DFT results

Formula  Symmetry  Case  Theory  Remark  Result  expt.
ordered Li2La2Si0.5Ge2.5  Cm, #8  -  PBEsol  -  formation energy from the elements -0.74 eV atom⁻¹  -
ordered Zr0.5Ti0.5Si (100) surface  Pmn21, #31  7.5 Å film  PBE  -  surface energy 1.82 J/m^2  -
In3AlP4  P3m1  (11-20) surface, 4.1 Å film  PBEsol  -  conduction band minimum below the vacuum level 3.70 eV  -
In2Ga9GeAs12  P3m1  middle pair  PBEsol  doubtful  net spin magnetization integrated over the cell 0.104 μ_B; largest single-site spin moment (m_max) 0.006 μ_B  -
Ta3ZrC4  Pm-3m, #221  neutral vacancy on the C sublattice (V_{C}) (next to 6 Ta), 32-atom cell  PBEsol  -  density of states within about 0.4 eV of the Fermi energy 0.295 states/eV per atom  -
Mo2WS6  Cm, #8  2D slab, 1 layer  PBEsol  -  E_vac − E_VBM 5.98 eV  -
3R-MoS2  R3m, #160  2D slab, 1 layer  HSE06  -  conduction band minimum below the vacuum level 3.96 eV  MoS2 (P63/mmc): electron affinity = 4 eV
CoPt2Ni  Pmmm  (110) surface, 4.4 Å film  PBE  -  net magnetic moment μ 0.92 μ_B/atom  -
CoRuSi2 (001) surface  P21, #4  4.6 Å film  PBEsol  -  surface energy 2.17 J/m^2  -
BiGa  -  (110)-oriented slab, about 13 Å thick, with Sb for the outermost Bi  PBEsol  doubtful  work function 4.31 eV  -
Co20Ti3B6  Fm-3m, #225  neutral B antisite on the Co site (B_{Co}) (14-fold site), 29-atom cell  PBE  doubtful  net spin magnetization integrated over the cell 15.04 μ_B  -
RhCo2Pt3  P4/mmm  (101) surface, 10.6 Å film  PBE  -  average nearest-neighbor distance ⟨dNN⟩ 2.577 angstrom; height difference between the highest and lowest nuclei in the film 9.392 angstrom; shortest interatomic contact 2.374 angstrom  -
γ-Sn3N4  -  neutral vacancy on the Sn sublattice (V_{Sn}) (6-fold site), 28-atom cell, N-rich  PET-OMat-S+D3(BJ) (machine-learned potential)  -  E_form 7.84 eV  -
ordered LaB2O4Br0.5Cl0.5  P1, #1  -  r2SCAN  -  calculated density 4.239 g/cm3; average nearest-neighbor distance ⟨dNN⟩ 1.679 angstrom; a 4.242 angstrom; unit-cell parameter b 6.640 angstrom; unit-cell edge length c 8.335 angstrom; average nearest-neighbor distance for chlorine atoms 2.932 angstrom  -
Na2Te (010) surface  Pnma, #62  9.6 Å film  r2SCAN  -  conduction band minimum below the vacuum level 2.20 eV  -
MnP-type CrAs  -  -  CHGNet 0.3.0 (machine-learned potential)  -  volume 15.3 Å3/atom  volume = 15.57 Å³/atom (diffraction)
alpha-Ga2O3 (0001) surface  R-3c, #167  6.7 Å film  HSE06@PBE  -  conduction band minimum below the vacuum level 3.63 eV  Ga2O3 (C2/m): electron affinity = 4 eV (approximate)
Ga2AlN3  Cmc21  neutral Al-on-Ga antisite (site 2 of 2), 24-atom cell, from the pure elements  PET-OMAD-S (machine-learned potential)  -  E_form -1.74 eV  -
CaCu5-type Cu5La  -  -  PBE+D4  -  density of states within about 0.4 eV of the Fermi energy 0.594 states/eV per atom  -
RuTa  R-3m, #166  Nb-on-Ta substitution (Nb_{Ta}), 1 in 16  r2SCAN  -  density of states within about 0.4 eV of the Fermi energy 0.946 states/eV per atom  -
W  -  -  WC  -  density of states within about 0.4 eV of the Fermi energy 0.475 states/eV per atom  -
ordered Si2.5Ge1.5C (100) surface  Imm2, #44  3.5 Å film  PBEsol  -  calculated energy gap 0.69 eV  -
SrHfTe6  Amm2  sheet, 1 layer  r²SCAN+D3(BJ)-ATM  doubtful: it includes the strain energy of another functional's geometry  formation energy from the elements -0.68 eV atom⁻¹  -
ordered In0.5Al0.5As0.5Sb0.5 (11-20) surface  P3m1, #156  13.0 Å film  PBE  -  calculated energy gap 0.70 eV  -
ordered Hf0.5Zr0.25Ti0.25O2  P-42m, #111  Ta-on-Zr substitution (Ta_{Zr}), 1 in 4  PBEsol  -  substitution energy 2.93 eV  -
Mo4Se5S3  Cm  sheet, 1 layer  r²SCAN+D3(BJ)  -  cleaving energy 0.43 J/m^2  -
C40 MoSi2 (0001) surface  -  13.1 Å film  HSE06  -  calculated energy gap 0.00 eV  -
ordered Ga0.5Al0.5N (010) surface  Pmc21, #26  10.9 Å film  PBE0@PBE  -  conduction band minimum below the vacuum level 2.82 eV  -
ordered Ga0.4Al0.6 (010) surface  C2/m, #12  8.8 Å film  PBE  -  surface energy 0.77 J/m^2  -
Ga2Al2P3As  Cm  (010) surface, 7.9 Å film  HSE06@PBE  -  E_vac − E_VBM 5.89 eV  -
Al2CaSi2  P-3m1, #164  Ga-on-Al substitution (Ga_{Al}), 25% Ga  r2SCAN  -  density of states within about 0.4 eV of the Fermi energy 0.112 states/eV per atom  -
anatase-type SnO2 (110) surface  I41/amd, #141  4.3 Å film  PBEsol  -  surface energy 1.53 J/m^2  -